First-principles data

Compound & Symmetry & Case & Functional & Result & observed \\
\hline
GeSi5C6 & P3m1 & - & PET-OMat-S (machine-learned potential) & E$_{form}$ -0.15 eV atom⁻¹ & - \\
W$_4$SSe$_6$Te & Cm & ε$_{biax}$ = -1.5% in the (100) plane & GFN1-xTB (tight binding) & average volume per atom 18.2 Å³ per atom & - \\
DyY & R$\bar{3}$m & - & PET-OMat-S (machine-learned potential) & Debye temperature from elastic constants 171.7 K & - \\
La$_2$Sc$_2$InN$_5$ & C2/m & - & PET-OMat-S (machine-learned potential) & E$_{form}$ -1.18 eV atom⁻¹ & - \\
ordered WS$_{1.5}$Te$_{0.5}$ & Imm2 & - & LDA & effective mass of electrons 0.43 m₀ & - \\
ScInGaN$_3$ & Cm & ε$_{biax}$ = -1.6% in the (100) plane & PBEsol & calculated direct band gap 1.372 eV & - \\
ordered Cd$_{0.5}$Hg$_{0.5}$Se & R3m & - & BLYP & average volume per atom 32.1 Å³ per atom & - \\
fluorite-type silicon(IV) oxide & - & - & LDA & average volume per atom 7.7 Å³ per atom & SiO2 (P3121): volume = 12.58 Å³/atom (diffraction) \\
ordered AlSe$_{0.5}$S$_{0.5}$ & - & two-dimensional crystal, lattice fixed to that of Ga$_2$SeS & PBEsol & calculated E$_g$ 1.93 eV & - \\
KNa$_2$NiF$_5$ & P4/mbm & - & PBE+U & average volume per atom 14.4 Å³ per atom & - \\
CsVW$_2$O$_9$ & Cccm & - & PBE+U & lattice parameter along the a axis 7.387 Å; cell parameter along the b axis 12.93 Å; lattice constant c 7.671 Å & - \\
CoPd & P$\bar{6}$m2 & ε = +2.4% along [11$\bar{2}$0], all other strain components zero & PBEsol & net magnetization 1.12 μB per atom & unstrained CoPd (alloy, Fm-3m): saturation moment per atom = 1.165 μB (magnetic induction) \\
TiV$_2$NbSi$_8$ & Pmm2 & ε$_{biax}$ = +2% in the (001) plane & r²SCAN & calculated E$_g$ 0.00 eV & - \\
TiMo$_3$S$_6$Se$_2$ & - & two-dimensional crystal, biaxially strained in plane by +3% & PET-OMat-S (machine-learned potential) & ΔE vs. the undeformed cell 20.29 meV atom⁻¹; average in-plane stress (tensile positive) 3.366 N/m & - \\
Zr2TiMoN4 & I-4m2 & +2% biaxial strain in the (001) plane & r²SCAN & calculated E$_g$ 0.00 eV & - \\
ZnCdGa$_4$O$_8$ & F$\bar{4}$3m & - & PBEsol & E$_{form}$ -1.80 eV atom⁻¹ & - \\